Crystal, Symmetry, System, Method, Remark, Result, experiment
monoclinic zirconium molybdate, "C2/c, monoclinic", -2% uniaxial strain parallel to [100], DFT-r2SCAN, -, lattice constant a 11.25 Å; lattice constant b 8.050 Å; lattice constant c 7.479 Å; density 4.743 g/cm³; mean distance to the nearest neighbour 1.827 Å; shortest distance from Mo to its first shell of neighbours 1.679 Å, "ZrMo2O8 (C2/c): a = 11.433, b = 7.935, c = 7.46 Å (single crystal, single-crystal diffraction, on the paper's own axes); unstrained ZrMo2O8 (monoclinic, C2/c): density 4.771 g/cm³ (powder, X-ray density, X-ray diffraction)"
WNbS2Te2, "P-6m2, hexagonal", -, r2SCAN+rVV10, -, lowest optical phonon at the zone centre (negative if imaginary) 26.34 cm⁻¹, -
rhombohedral Al4C3, R-3m, -1% biaxial strain in the (10-10) plane, DFT-r2SCAN, without LO-TO splitting, highest zone-center phonon frequency 912 cm⁻¹, "Al4C3 (R-3m): highest zone-centre phonon 864 cm⁻¹ (the highest of six Raman-active modes, at room temperature, by Raman spectroscopy, on a powder)"
SrMgSe2, R3m, -, DFT (LDA), doubtful, mean electron effective mass 0.79 electron masses, -
In2AgSbTe2, "I-4m2, tetragonal", -, PET-OMAD-S (machine-learned potential), -, shear modulus (Hill average) 16.50 GPa; Young's modulus (Hill average) 43.31 GPa; elastic constant C11 64.75 GPa; elastic constant C12 19.18 GPa; elastic constant C13 31.49 GPa; elastic constant C33 52.82 GPa, -
NiRhTa, "P6_3/mmc, hexagonal", -, DFT-PBEsol, without LO-TO splitting, highest zone-center phonon frequency 274 cm⁻¹, -
Au3Na2KAs2, "R-3m, rhombohedral", -, PET-OMAD-S (machine-learned potential), -, elastic constant C44 14.73 GPa; Poisson's ratio (Hill average) 0.327; longitudinal speed of sound in a polycrystal 2.624 km/s; transverse speed of sound in a polycrystal 1.330 km/s; elastic Debye temperature 155.0 K, -
Al2Ag2La, "I4/mmm, tetragonal", -, OFR2, -, density of states within about 0.2 eV of the Fermi level 0.612 states/eV per atom, -
Mg4BeCdTe6, Cm, -, DFT-PBEsol, -, bulk modulus 40 GPa, -
Zn2MgCaSr2N4, "Amm2, orthorhombic", -, DFT-HSE06, -, hole mass (harmonic mean over directions) 0.695 m_e, -
InZr2, "P6_3/mmc, hexagonal", -, DFT-PBEsol, -, density of states within about 0.4 eV of the Fermi level 1.032 states/eV per atom; shear modulus (Hill average) 50.85 GPa; Young's modulus (Hill average) 131.9 GPa; elastic constant C11 182.2 GPa; elastic constant C12 97.09 GPa; elastic constant C13 51.59 GPa, -
NbCrVC3, "C2, monoclinic", -, DFT (LDA), -, net magnetic moment 0.06 μB per atom, -
ordered Sr2Se0.5S2.5, "Cm, monoclinic", -, OFR2, -, volume 25.4 Å³ per atom, -
Na3K3Sb2AsH3, "R3, rhombohedral", -, optB88-vdW, -, hole mass (harmonic mean over directions) 0.738 m_e, -
La3Ga2, I4/mmm, -, MACE-MPA-0 (machine-learned potential), doubtful: it relaxed to a cell whose proportions differ from the given one's by over 8%; without LO-TO splitting, highest zone-center phonon frequency 123 cm⁻¹, -
platinum monoxide, "P4_2/mmc, tetragonal", -, DFT-r2SCAN, without LO-TO splitting, highest zone-center phonon frequency 640 cm⁻¹, "highest zone-centre phonon 657 cm⁻¹ (B1g, highest of Raman-active modes only, Raman scattering)"